PET-OMat-S (machine-learned potential) predicts that purple plague (AuAl2) (space group Fm-3m) (-1.6% uniaxial strain along [001]) has an atomic volume of 18.5 A^3/atom. In experiments on unstrained AuAl2 (Fm-3m), the volume is 18.00 Å³/atom (diffraction).

DFT (PBE) predicts that tetragonal GeBiGaS₄ (space group I4̄m2) has an atomic volume of 22.4 A^3/atom.

SevenNet-0 (machine-learned potential) gives rhombohedral PtNi₃Si₄ (space group R3) an atomic volume of 12.3 A^3/atom.

MS2 gives trigonal InAl₂AsSb₂ (space group P3m1) an atomic volume of 28.8 A^3/atom.

PET-OMAD-S (machine-learned potential) predicts that hexagonal HfNbCN (space group P6̄m2) has an atomic volume of 13.3 A^3/atom.

DFT (PBEsol) predicts that CuCrS2 (space group R3m) has an atomic volume of 15.7 A^3/atom. As measured, it has a volume of 16.35 Å³/atom (300 K, diffraction).

DFT-LDA predicts that orthorhombic HfSn₂GeO₈ (space group Cmm2) (-1.5% uniaxial strain along [100]) has an atomic volume of 11.2 A^3/atom.

Stillinger-Weber (force field) gives Cd5Hg3Te8 (space group Pm) (-1.5% biaxial strain in the (010) plane) an atomic volume of 33.3 A^3/atom.

DFT (PBEsol) predicts that tetragonal Ru₄NiSi₁₀ (space group I4/m) has an atomic volume of 13.9 A^3/atom.

PET-OMAD-S (machine-learned potential) predicts that Ga4Al3P7 (space group R3m) (R3m order with 29% unlike pairs) has an atomic volume of 20.3 A^3/atom.

DFT (PBEsol) predicts that cubic LaZn (space group Pm3̄m) has an atomic volume of 25.2 A^3/atom. In experiments on it, the volume is 26.37 Å³/atom (diffraction).

DFT (PBE) gives tetragonal NbZrO₄ (space group P4̄m2) an atomic volume of 11.1 A^3/atom.